Computed values

With DD-RSH-CAM, we obtain for Ga3AlN4 in I-42m (ε_biax = +1.2% in the (001) plane) a theoretical minimum direct band gap of 3.945 eV. Experimentally, Ga3AlN4 (alloy, P63mc) has a band gap of 3.95 eV (film, 106 nm, 300 K, spectroscopic ellipsometry).
With HSE06+D3, we obtain for SeTe2 in P1 (ε_biax = +0.5% in the (001) plane) a length of lattice vector a of 4.543 Å, a lattice parameter b of 7.139 Å, a lattice constant c of 7.108 Å, a density ρ of 5.623 g/cm^3, a mean nearest-neighbour (NN) spacing of 2.615 Å and a minimum first-shell coordination distance d_min of Se of 2.578 Å.